formula & space group & theory & remark & result & expt. \\
\hline
Lu₃Ni₄Ir₂B₃ & C222, no. 21 & r2SCAN & - & current spin polarisation (positive for majority spin) 0.0 %; smallest unscreened plasma frequency for any polarisation direction 1.83 eV; maximum directional plasma frequency ωp,max 2.11 eV; resistivity × mean free path (ρλ) 34.8 10⁻¹⁶ Ω m²; ρλ along the best axis 30.9 10⁻¹⁶ Ω m²; resistivity–mean free path product along the least favorable axis 41.8 10⁻¹⁶ Ω m² & - \\
LiNiAl2 & Fm-3m & r2SCAN & - & lowest principal plasma energy 6.93 eV; integrated solar absorptance A_sol of an optically flat surface 38 %; localized surface plasmon resonance quality factor −ε1/ε2 at 633 nm 0.00; reflectance at 633 nm 20 %; T_vis (daylight, 10 nm thick film) 41 %; reflectivity difference ΔR between polarisations at λ = 633 nm 0 points & - \\
TlAsO₄ (thallic arsenate) & I4̄, no. 82 & HSE06 & - & net magnetic moment μ 0.0 μB/atom & - \\
Zr2Te4O11Br2 & P-1 & r²SCAN+rVV10 & without LO-TO splitting & highest optical phonon frequency at Γ 917 1/cm & - \\
Cs₂SrCl₄ & I4/mmm, no. 139 & r²SCAN+rVV10 & - & min. optical phonon freq. 52 1/cm; highest vibrational frequency 196 1/cm & - \\
CaZn₂Sb₂ & P3̄m1, no. 164 & HSE06 & - & calculated bandgap 0.5 eV & band gap = 0.26 eV (polycrystal, thermal gap from the Seebeck maximum) \\
TlPbSeF & R3m, no. 160 & rev-vdW-DF2 & - & calculated density 8.26 g/cm3 & - \\
TcRh₂ & R3̄m, no. 166 & phonons alone in PBEsol, at 300 K & - & electron mean free path at room temperature 5.7 nm & - \\